Simulation summary

Formula  Symmetry  experiment  Theory  V/N [Å³/atom]
indium monosulfide  I4/mmm  InS (Pnnm): volume 23.29 Å³/atom (diffraction)  r2SCAN+rVV10  22
SrGaAlO4  P21  -  DFT-r2SCAN  14
Rb2U2O7  C2/m  Rb2U2O7 (P21/c): volume 17.53 Å³/atom (diffraction)  DFT-r2SCAN  19
YNiSi  I41md  -  DFT-PBEsol  18
LiBrCl2  R-3m  -  DFT-r2SCAN  24
Pd2PtGa6  P-3m1  -  DFT-r2SCAN  17
ThPtBe  P-6m2  -  DFT-r2SCAN  20
Cd2At2IO9(IO3)  P21  -  r2SCAN+rVV10  15
ThOsI  P-3m1  -  DFT-PBEsol  31
cesium silver antimony bromide  P-3m1  -  r2SCAN+rVV10  34
K2MnAsCl  P4/nmm  -  r2SCAN+rVV10  27
Ti6PtTe  Pm-3  -  DFT-r2SCAN  17
PbZn(BO3)2  R-3  -  DFT-HSE06  10
LiPdGa  Pnma  -  DFT-r2SCAN  14
LiLaSn2  P21/m  -  DFT-r2SCAN  25
Y7Mg3Ru4Cl2  P4mm  -  r2SCAN+rVV10  23